Q: What does SCAN+rVV10 give for YOsH<sub>6</sub> (R-3m)?
A: The atomic volume is 8.3 A^3/atom.

Q: What does PET-OMAD-S (machine-learned potential) give for 1T-PdSe<sub>2</sub> (P-3m1) (remark: doubtful: it relaxed to a cell whose proportions differ from the given one's by over 8%)?
A: The atomic volume is 19.0 A^3/atom.
In experiments on PdSe2 (Pbca), the volume is 21.20 Å³/atom (diffraction).

Q: What does MACE-MPA-0 (machine-learned potential) give for Ba<sub>2</sub>Cu<sub>2</sub>HfSeS<sub>4</sub> (C2/m)?
A: The atomic volume is 23.8 A^3/atom.

Q: What does DFT-r2SCAN give for IrRhPt<sub>10</sub> (C2/m)?
A: The atomic volume is 15.1 A^3/atom.

Q: What does HISS give for Ga<sub>4</sub>AlAs<sub>2</sub>Sb<sub>3</sub> (Imm2)?
A: The atomic volume is 25.9 A^3/atom.

Task: estimate the r²SCAN+D3(BJ)-ATM result for Cs4TeSeS4 (Cm).
Answer: atomic volume 35.5 A^3/atom

Q: What does DFT-PBEsol give for Ba2STe (R-3m)?
A: The atomic volume is 36.4 A^3/atom.

Task: estimate the DFT (LDA) result for ScHfRuPt (F-43m).
Answer: atomic volume 16.4 A^3/atom

Q: What does MACE-MPA-0 (machine-learned potential) give for Nb<sub>2</sub>Ir<sub>3</sub>Pt<sub>3</sub> (Fmmm)?
A: The atomic volume is 15.5 A^3/atom.

Q: What does MACE-MPA-0 (machine-learned potential) give for AlIn<sub>3</sub>Si<sub>2</sub>S<sub>2</sub> (C2)?
A: The atomic volume is 25.8 A^3/atom.

Task: estimate the DFT-HSE06 result for perovskite YRuO<sub>3</sub> (+1.6% biaxial strain in the (010) plane).
Answer: atomic volume 11.6 A^3/atom

Q: What does PET-OMAD-S (machine-learned potential) give for Ba<sub>4</sub>Ca<sub>4</sub>GaSn<sub>3</sub> (P1)?
A: The atomic volume is 36.5 A^3/atom.

Q: What does N12 give for Hf2N2S (P-3m1) (+2.25% uniaxial strain along [0001])?
A: The atomic volume is 13.8 A^3/atom.

Q: What does DFT-PBEsol give for Lu4Ir2AgAuC2 (I4/mmm)?
A: The atomic volume is 17.7 A^3/atom.

Task: estimate the DFT-r2SCAN result for Ti<sub>2</sub>TaAl<sub>3</sub> (P2/m).
Answer: atomic volume 16.2 A^3/atom

Q: What does r²SCAN+D3(BJ) give for ilmenite-type LiNbO<sub>3</sub> (R-3)?
A: The atomic volume is 10.9 A^3/atom.
As measured, LiNbO3 (R-3) has a volume of 11.26 Å³/atom (diffraction).